Computed values

Formula; Space group; Case; Method; Remark; Result; lab value
MgZn3S2Se2; Cmm2; -; DFT-PBEsol; -; "lowest ω_opt(Γ) (< 0 if imaginary) 72.90 cm⁻¹; mean electronic dielectric constant ε∞ 6.105; n∞ (orientational average) 2.471"; -
SnSi5; I-4m2; -; WC; -; compression modulus 81 GPa; -
chalcopyrite AgInTe2; -; -; DFT-r2SCAN; -; volume 34 Å3/atom; volume 33.02 Å³/atom (diffraction)
NaTaF6; Fm-3m; -; MS2; doubtful; mh* (harmonic average over directions) 5.859 m_e; -
Ge2BiSbTe5; R3m; -; rVV10; -; "arithmetic mean of the Voigt and Reuss shear moduli 14.50 GPa; E_VRH 37.71 GPa; elastic constant C11 63.11 GPa; elastic constant C12 22.38 GPa; elastic constant C13 19.10 GPa; elastic constant C33 41.89 GPa"; -
ScBr2I; Cmcm; -; DFT-PBEsol; -; "lowest ω_opt(Γ) (< 0 if imaginary) 23.99 cm⁻¹; mean electronic dielectric constant ε∞ 4.934; n∞ (orientational average) 2.221"; -
delafossite CuInO2; R-3m; +1.2% shear strain between [0001] and [1-100]; SOGGA; -; lowest ω_opt(Γ) (< 0 if imaginary) 124.0 cm⁻¹; -
HgO; R3m; on the lattice of CdO; DFT-PBEsol; without LO-TO splitting; top zone-centre optical mode 401 cm⁻¹; -